| Formula | Space group | Case | lab value | Functional | Remark | Calculated energy gap [eV] |
|---|---|---|---|---|---|---|
| Ba2SrTi3O9 | P4mm, no. 99 | - | - | DFT-PBEsol | - | 1.81 |
| TiTaNb2N4 | P3m1 | -3% biaxial strain in the (0001) plane | - | r2SCAN+D3(BJ) | - | 0.00 |
| Ga2TeSe | P3m1, no. 156 | P3m1 ordered phase, 17% dissimilar pairs | GaTe0.5Se0.5 (alloy, monoclinic, C2/m): band gap = 1.8 eV (nanostructure, photoluminescence) | HSE06@PBE | - | 0.68 |
| Mg4Ga2O7 | P63/mmc, no. 194 | P = 16 GPa | - | r2SCAN+rVV10 | - | 3.63 |
| MgGe2SiO5 | P3m1, no. 156 | - | - | HSEsol | doubtful: the step to a band edge, which was taken from another method's bands, may not hold here | 0.99 |
| sylvite (KCl) | - | - | band gap = 8.7 eV | GW (G0W0 from PBE) | - | 7.99 |
| TiSnO4 | I-4m2 | - | - | GW (G0W0 from PBE) | - | 3.94 |
| GeSi2N4 | P21/m, no. 11 | biaxial ε_∥ = -0.8%, (001) plane | - | DFT-PBE | - | 3.58 |
| Fe2Si5 | P4/mmm, no. 123 | biaxial ε_∥ = -1.5%, (001) plane | - | DFT-PBE | - | 0.00 |
| InGaP2 | P3m1, no. 156 | uniaxial strain ε = -0.8% along [0001] | InGaP2 (phase not stated): band gap = 1.83 eV (p-type) | PBE0@PBE | - | 2.11 |
| Zn3CTe | Pmmm, no. 47 | P = 8 GPa | - | r2SCAN+D3(BJ) | - | 0.00 |
| anatase-type SnO2 | - | - | SnO2 (P42/mnm): band gap = 3.5 eV (n-type electrode) | GW (G0W0 from PBEsol) | - | 3.15 |